DFT results

PBE+U predicts that Ba3Rh2CrO9 in P63/mmc has a magnetic moment per atom of 0.00 Bohr magnetons per atom. CHGNet 0.3.0 (machine-learned potential) gives stishovite (SiO₂) (+2.4% shear, axes [001] and [100]) an E_strain of 2.780 meV per atom and a shear stress σ_s of 4.519 GPa. PBEsol gives SnCdF4 in R-3m a θ_D from the mean sound velocity of 267.8 K. GLLB-SC gives chalcopyrite AgGaTe₂ an electron effective mass m* of 0.06 m_0. rev-vdW-DF2 gives 1T-PtS2 in P-3m1 (-1.2% biaxial strain in the (0001) plane) a volume per atom of 18.2 Å³ per atom. When unstrained PtS2 (P-3m1) is measured, the volume is 18.26 Å³/atom (diffraction). PBE gives Al₄TiC₄ in P3̄m1, no. 164 (+3% [11̄00] uniaxial strain) a D(E) averaged from about 0.4 eV below to about 0.4 eV above E_F of 0.147 states/eV per atom, an E_strain of 8.216 meV per atom and a uniaxial stress (tension positive) of 7.989 GPa. PET-MAD-S 1.6 (machine-learned potential) predicts that 4H-SiC (P63mc before relaxation) has an energy per atom referenced to the R3m structure of 1.12 meV per atom. LDA gives BaRh₂Ge₂ in I4/mmm, no. 139 a volume per atom of 20.1 Å³ per atom. rSCAN gives TiCr₃Al₂C₂ in P3m1, no. 156 a D(E) averaged from about 0.2 eV below to about 0.2 eV above E_F of 0.537 states/eV per atom. PBE predicts that In₅As₃Sb₂ in C2, no. 5 has a ρ of 5.369 g/cm^3, an average nearest-neighbor distance ⟨d_NN⟩ of 2.721 Å, an a of 14.21 Å, a lattice constant b of 6.372 Å, a length of lattice vector c of 10.05 Å and a cell angle beta (conventional cell) of 134.9 deg. PBE predicts that MgO in R3̄m, no. 166 has a computed E_gap of 4.13 eV. In experiments on MgO (phase not stated), the band gap is 7.8 eV (bulk value, approximate). r2SCAN gives Na₂LiS₃ in Amm2, no. 38 (+2% biaxial strain parallel to (001)) a computed E_gap of 0.91 eV. PET-OMAD-S (machine-learned potential) gives Mg₂Cd₂P₂BrCl in C2, no. 5 a modulus of rigidity (Hill average) of 10.07 GPa, a Hill-averaged Young's modulus of 26.80 GPa, a ν (Hill average) of 0.331, an aggregate compressional wave velocity V_P of 3.404 km s⁻¹, a transverse sound velocity v_t of the polycrystalline aggregate of 1.712 km s⁻¹ and a θ_D from the mean sound velocity of 190.0 K. revPBE predicts that Ru₂Co₃AgAl₆ in P3̄m1, no. 164 has a magnetic moment per atom of 0.09 Bohr magnetons per atom. SCAN gives Pb₂SSe in P4/mmm, no. 123 (-1.2% biaxial strain parallel to (001)) an E_strain of 4.132 meV per atom and an average in-plane normal stress (+ tensile, − compressive) of -1.880 GPa. PBE+D3(BJ) predicts that NaGaSeTe in P-6m2 (on the lattice of InGaSeTe) has an average nearest-neighbor distance ⟨d_NN⟩ of 2.648 Å and an average nearest-neighbor distance at the 4-coordinate Na site of 2.906 Å. PET-OMAD-S+D3(BJ) (machine-learned potential) predicts that In₄Ga₃As₇ in R3m, no. 160 (R3m ordering, 14% unlike pairs) has an energy relative to the R3m ordering with 29% unlike pairs of -0.277 meV per atom. PBEsol predicts that Ge3Si3N8 in P-6 (-2.25% biaxial strain in the (0001) plane, other dimensions held) (remark: doubtful) has a directional harmonic mean hole mass ⟨1/m_h*⟩⁻¹ of 1.643 m_0 and an E_strain of 19.98 meV per atom. LAK gives InScZnO₄ in R3m, no. 160 an electron effective mass m* of 0.29 m_0. PBE predicts that In₃SbPAs in P3m1, no. 156 has a volume per atom of 30.7 Å³ per atom. PBEsol gives Si₂CSn in Pmm2, no. 25 an a of 3.217 Å, a lattice constant b of 3.921 Å, a length of lattice vector c of 5.463 Å, a ρ of 4.503 g/cm^3, an average nearest-neighbor distance ⟨d_NN⟩ of 2.098 Å and a smallest first-neighbour distance of tin of 2.236 Å. PBEsol predicts that Au3Bi2PS6 in P-3m1 has a formation energy per atom of -0.05 eV per atom. rev-vdW-DF2 predicts that Nb₂W₂Se₅Te₃ in P3m1, no. 156 has a formation energy per atom of -0.50 eV per atom. r²SCAN+D4 gives BP in P6₃mc, no. 186 (at 10 GPa) an ε_s of 8.9. Experiment gives BP (F-43m) at ambient pressure a static permittivity of 11.